Simulation summary

| crystal | space group | theory | result | measured |
|---|---|---|---|---|
| GaS | R-3m | PBE+D3(BJ) | D_calc 3.915 g/cm³; mean distance to the closest neighbouring atom 2.344 Å; unit cell dimension a 3.601 Å; lattice parameter c 23.07 Å; shortest interatomic distance involving Ga 2.344 Å | a = 3.605, c = 23.45 Å (3-layer polytype, powder X-ray diffraction); GaS (P63/mmc): density 3.86 g/cm³ (298 K) |
| BaSrBi4O12 | P2/m | PBEsol | CBM effective mass 0.40 m₀ | - |